Q: What does r²SCAN give for CoAl6Si2 (space group P-62m)?
A: The shear elastic modulus is 69 GPa and the Young's modulus (Y) is 169 GPa.

Task: estimate the r²SCAN result for orthorhombic Hf-Zn compound Hf<sub>3</sub>Zn<sub>5</sub> (space group Cmcm).
Answer: ΔH<sub>f</sub> -0.24 eV per atom

Q: What does r²SCAN give for tetragonal ScCoC<sub>2</sub> (scandium cobalt carbide) (space group P4/nmm)?
A: The surface energy of the most stable facet and termination is 1.55 J m-2.

Q: What does r²SCAN, against HSE06's band edges give for In on Si's site in 8H-SiC (space group P63mc)?
A: The acceptor ionization energy ΔE<sub>A</sub> from the valence band edge is 1.00 eV and the deepest defect level measured from the nearest band edge is 1.00 eV.

Q: What does r²SCAN+rVV10 give for Sc9Tl3C2 (space group P-3m1)?
A: The atomic volume is 19.8 A^3/atom.

Q: What does r²SCAN give for tetragonal Y-Ag compound Y<sub>4</sub>Ag (space group I4/m)?
A: The magnetization M is 0.00 μ_B/atom.

Task: estimate the r²SCAN+rVV10 result for the (010) orthorhombic BaSiN<sub>2</sub> surface (space group Cmce).
Answer: electron affinity χ from a semilocal functional -1.68 eV and depth of the valence band maximum below the vacuum level in semilocal DFT 1.72 eV

Q: What does r²SCAN give for the (320) orthorhombic ordered CdSe<sub>0.5</sub>S<sub>0.5</sub> surface (space group Pna2<sub>1</sub>)?
A: The specific surface energy is 0.38 J m-2.

Q: What does r²SCANh give for monoclinic Ca<sub>7</sub>CdZn<sub>8</sub>O<sub>16</sub> (calcium cadmium zinc oxide) (space group Cm)?
A: The calculated VBM–CBM gap is 3.14 eV.

Task: estimate the r²SCAN+rVV10 result for orthorhombic Rb<sub>2</sub>RuONBr<sub>5</sub> (space group Pnma).
Answer: magnetization M 0.00 μ_B/atom

Task: estimate the rev-vdW-DF2 result for orthorhombic Cs<sub>2</sub>CdSe<sub>2</sub> (cesium cadmium selenide) (space group Ibam).
Answer: ρ<sub>calc</sub> 4.66 g cm⁻³ and decomposition energy (negative if stable) -36 meV per atom

Q: What does r²SCAN give for cubic Fe<sub>3</sub>NiSi (iron nickel silicide) (space group P2<sub>1</sub>3)?
A: The mean E<sub>vac</sub> for a set of vacancies is 1.62 eV.

Q: What does r²SCAN give for the (10-12) facet of hexagonal Os<sub>2</sub>B<sub>3</sub> (osmium boride) (space group P6<sub>3</sub>/mmc)?
A: The specific surface energy is 2.92 J m-2.

Task: estimate the r²SCAN+U+rVV10 result for NiGeO3 (space group C2/c).
Answer: ρ<sub>calc</sub> 5.61 g cm⁻³ and decomposition energy (negative if stable) 38 meV per atom

Q: What does G0W0 from r²SCAN give for CuAu-ordered GaAs<sub>0.5</sub>P<sub>0.5</sub>?
A: The calculated E<sub>g</sub>,dir − E<sub>g</sub> (G0W0, no excitonic effects) is 0.04 eV.

Q: What does the study of adsorption in HSE06 (starting from r²SCAN's structures) give for the (012) surface of Co3Ni5 (space group P2/m)?
A: The OH adsorption energy (HSE06) is -0.77 eV, the Cl adsorption energy (HSE06) is -1.68 eV and the HSE06 adsorption energy of Cl relative to that of OH is -0.915 eV.

Q: What does r²SCAN give for the (111) facet of monoclinic Pd<sub>6</sub>CuSb (palladium copper antimonide) (space group C2/m)?
A: The specific surface energy is 1.44 J m-2.

Task: estimate the GGA-PBEsol result for a dilute Cr solute in ScZr3N (space group Pm-3m).
Answer: Cr solution enthalpy 1.07 eV, ΔH<sub>sol</sub>(Cr) at saturation 1.12 eV and ΔV<sub>rel</sub>(Cr) -6.5 Å3

Task: estimate the r²SCAN, against HSE06's band edges result for the Ni<sub>Si</sub> defect in zinc-blende Ge<sub>0.5</sub>Si<sub>0.5</sub> (space group F-43m).
Answer: acceptor ionization energy ΔE<sub>A</sub> from the valence band edge 0.59 eV and deepest defect level measured from the nearest band edge 0.51 eV

Q: What does r²SCAN+rVV10 give for the (0001) trigonal Ge<sub>3</sub>Te<sub>2</sub>Se surface (space group P3m1) (remark: may be polar)?
A: The specific surface energy is 0.38 J m-2.

Q: What does r²SCAN+rVV10 give for cubic Ni-Cd-Bi compound NiCdBi (space group F-43m)?
A: The magnetization M is 0.00 μ_B/atom.

Q: What does r²SCAN+rVV10 give for CuGeAsS (space group Pmn21)?
A: The shear elastic modulus is 39 GPa and the Young's modulus (Y) is 102 GPa.

Q: What does r²SCAN give for rhombohedral Sr<sub>2</sub>Zr<sub>7</sub>O<sub>16</sub> (strontium zirconium oxide) (space group R-3)?
A: The depth of the hole polaron level is 1.77 eV and the E<sub>ST</sub> (hole) is 0.61 eV.

Q: What does r²SCAN+rVV10 give for cotunnite-type lead bromide (space group Pnma)?
A: The atomic volume is 30.3 A^3/atom.
As measured, it has a volume of 30.34 Å³/atom (diffraction).

Q: What does r²SCANh give for tetragonal Zn<sub>16</sub>TiSi<sub>7</sub>O<sub>32</sub> (space group I-4)?
A: The ρ<sub>calc</sub> is 4.69 g cm⁻³ and the decomposition energy (negative if stable) is 24 meV per atom.

Task: estimate the r²SCAN+rVV10, against HSE06's band edges result for the Ga<sub>Ge</sub> defect in beta-germanium disulfide.
Answer: acceptor ionization energy ΔE<sub>A</sub> from the valence band edge 0.98 eV, deepest defect level measured from the nearest band edge 0.98 eV, defect luminescence band maximum 2.07 eV and defect capture barrier E<sub>b</sub> (classical) 2.59 eV

Q: What does r²SCAN give for orthorhombic Sc-Rh-Al compound Sc<sub>6</sub>Rh<sub>2</sub>Al (space group Immm)?
A: The shear elastic modulus is 34 GPa and the Young's modulus (Y) is 90 GPa.

Q: What does HSE give for Th3AsN3 (space group R-3)?
A: The calculated VBM–CBM gap is 0.97 eV.

Q: What does r²SCAN give for monoclinic Er<sub>2</sub>Te<sub>4</sub>O<sub>11</sub> (space group C2/c)?
A: The bulk modulus K is 65 GPa.

Task: estimate the r²SCAN+rVV10 result for monoclinic Ta<sub>2</sub>Te<sub>2</sub>Se (space group C2/m).
Answer: ρ<sub>calc</sub> 9.29 g cm⁻³, decomposition energy (negative if stable) 12 meV per atom, cohesive energy E<sub>c</sub> 5.45 eV per atom and DOS at the Fermi level 0.33 per eV per atom

Q: What does a fit to the RPA's screening (on r²SCAN's bands) give for spinel zinc gallate (space group Fd-3m)?
A: The range-separation parameter of the model dielectric function is 1.49 Å⁻¹.

Q: What does r²SCAN give for Dy3OsSi3 (space group C2/m)?
A: The atomic volume is 20.1 A^3/atom.